Computed values

hexagonal CaP in P-62m, #189, Pb on the P site (site 1 of 2), on 1 of 18 sublattice sites | DFT (PBEsol) (remark: doubtful) | total spin magnetic moment of the cell 0.499 μ_B | largest local magnetic moment (spin contribution) 0.062 μ_B
monoclinic ordered Hf$_{0.5}$Ti$_{2.5}$VN$_{2}$ in Pm, #6 | HSE06 hybrid DFT | density of states within about 0.4 eV of the Fermi energy 0.352 states/eV per atom
cubic TbBa$_{2}$SbO$_{6}$ in Fm-3m, #225, In on the Tb site, on 1 of 4 sublattice sites | r2SCANh | calculated gap between the highest occupied and lowest unoccupied levels 2.275 eV | total spin magnetic moment of the cell 18 μ_B | largest local magnetic moment (spin contribution) 5.886 μ_B
(001)-oriented tetragonal Zr$_{5}$Te$_{4}$ surface in I4/m, #87, 3.8 Å thick film | DFT (PBEsol) | IP 3.90 eV
trigonal NbK$_{2}$Cl$_{6}$ in P-3m1, #164, neutral H at an interstitial site, 27-site supercell | r2SCAN+D3(BJ) | density of states within about 0.4 eV of the Fermi energy 0.650 states/eV per atom
tetragonal ordered In$_{0.4}$Al$_{0.6}$As$_{0.8}$Sb$_{0.2}$ in I-4m2, #119, Sn on the As site (site 2 of 2), on 1 of 12 sublattice sites | DFT (PBEsol) | substitution energy 1.70 eV
orthorhombic ordered HgS$_{0.75}$Se$_{0.25}$ in Pmn2$_{1}$, #31 | HSE06 hybrid DFT | calculated band gap E$_{g}$ 0.30 eV
Rb2PbSnF6 in R3, S_F (next to 1 Sn), 1 out of 24 | HSE06 hybrid DFT (remark: doubtful: a missing or small moment may come from starting with too little spin, or none) | substitution energy 4.00 eV
BaPdAg2In4 in R-3m | HSE06 hybrid DFT | calculated band gap E$_{g}$ 0.00 eV
monoclinic ordered Sc$_{0.125}$Ga$_{0.5}$Al$_{0.375}$N in Cm, #8, Zn on the Ga site (site 4 of 4), on 1 of 8 sublattice sites | r2SCAN meta-GGA (remark: doubtful) | total spin magnetic moment of the cell 0.125 μ_B | largest local magnetic moment (spin contribution) 0.042 μ_B
cubic Mo$_{7}$Nb$_{9}$ in Pm-3m, #221, Pb on the Mo site (site 2 of 3), on 1 of 14 sublattice sites | r2SCAN meta-GGA | substitution energy 1.18 eV
monoclinic CdAgCuSiS$_{2}$Te$_{2}$ in C2, #5 | PET-OMAD-S+D3(BJ) (machine-learned potential) | mixing enthalpy with respect to Fmm2 Cu$_{2}$CdSiS$_{2}$Te$_{2}$ and Fmm2 Ag$_{2}$CdSiS$_{2}$Te$_{2}$ -1.424 meV atom⁻¹
(101)-oriented tetragonal Co$_{3}$Si surface in I4/mcm, #140, 4.0 Å thick film | DFT-LDA | calculated band gap E$_{g}$ 0.00 eV [experiment: bulk Co3Si (phase not stated): band gap 0 eV (metallic, no gap)]
(11-20)-oriented trigonal GaMnInF$_{6}$ surface in P312, #149, 5.4 Å thick film | HSE06 hybrid DFT | calculated band gap E$_{g}$ 4.71 eV
(110)-oriented monoclinic NbLuO$_{4}$ surface in C2/m, #12, 11.3 Å thick film | HSE06 hybrid DFT | average nearest-neighbor distance 1.927 Å | distance between the top and bottom atomic planes of the slab 10.35 Å | shortest nearest-neighbor distance 1.802 Å
tetragonal PtMn$_{2}$Ge in P4/mmm, #123, Si on the Ge site, on 1 of 8 sublattice sites | r2SCAN meta-GGA | substitution energy -0.25 eV
trigonal NbSi$_{4}$C$_{5}$ in P3m1, #156 | optB88-vdW | density of states within about 0.4 eV of the Fermi energy 0.235 states/eV per atom
orthorhombic Sn$_{3}$Nb$_{10}$Ta$_{2}$As in Pmmm, #47, Sb on the Sn site (next to 12 Nb), on 1 of 6 sublattice sites | r2SCAN meta-GGA | substitution energy -0.55 eV
monoclinic Bi$_{2}$AgO$_{3}$F in P2$_{1}$/m, #11, Pb on the Ag site, on 1 of 4 sublattice sites | r2SCAN meta-GGA | substitution energy 0.12 eV
2H-WSe2 in P63/mmc, Al substituting for W, 1 in 8 | DFT (PBEsol) (remark: doubtful: it includes the strain energy of another functional's geometry) | substitution energy 2.55 eV
triclinic ordered K$_{0.75}$Rb$_{1.25}$PdSSe in P1, #1 | r2SCAN meta-GGA | average distance between K and its 11 nearest neighbours 3.509 Å
Cs2InBiI6 in R-3, (10-10) surface, 10.2 Å film | HSE06 hybrid DFT | IP 5.49 eV
V2TiMoO8 in Immm | HSE06 hybrid DFT | magnetic moment 0.33 μ_B/atom
(010)-oriented orthorhombic In$_{4}$Pd$_{2}$YLa surface in Amm2, #38, 4.6 Å thick film | r2SCAN+D3(BJ)-ATM | WF 3.90 eV
cubic VMg$_{2}$O$_{4}$ in Fd-3m, #227, Ag on the vanadium site, on 1 of 4 sublattice sites | DFT (PBEsol) | a-axis lattice constant 8.463 Å | mean dopant-site bond length (CN = 4) 2.140 Å | ΔV/V (per-atom volumes) 4.969 %
monoclinic PtRh$_{3}$Te$_{8}$ in C2/m, #12, neutral Rh vacancy defect (site 1 of 2), 36-site supercell | DFT (PBEsol) | density of states within about 0.4 eV of the Fermi energy 0.455 states/eV per atom
CuInSn, (101) film, about 11 Å thick ({111} on the underlying cubic axes), with Au for the outermost In | r2SCAN meta-GGA | density of states within about 0.2 eV of the Fermi energy 0.447 states/eV per atom
ferroelectric TaLiO$_{3}$ in R3c, #161, Zn on the Ta site, on 1 of 8 sublattice sites | HSE06 hybrid DFT (remark: doubtful) | calculated largest energy gap near the Fermi level 2.170 eV [experiment: undoped TaLiO3 (R3c): band gap 4.64 eV (optical absorption edge)]
orthorhombic Li$_{3}$Ge in Immm, #71 | DFT (PBEsol) (remark: doubtful) | a-axis lattice constant 4.380 Å | b-axis lattice constant 4.382 Å | average nearest-neighbor distance 2.685 Å | average distance between Ge and its 8 nearest neighbours 2.685 Å
(100)-oriented tetragonal ordered AlP$_{0.8}$Sb$_{0.2}$ surface in I-4, #82, 8.8 Å thick film | HSE06 hybrid DFT | calculated direct band gap 1.083 eV
monoclinic TiSb$_{3}$P in Pm, #6 | r2SCAN meta-GGA | compression modulus 65 GPa
monoclinic TiCrAgS$_{4}$ in P2, #3 | r2SCAN+rVV10 | largest local magnetic moment (spin contribution) 2.823 μ_B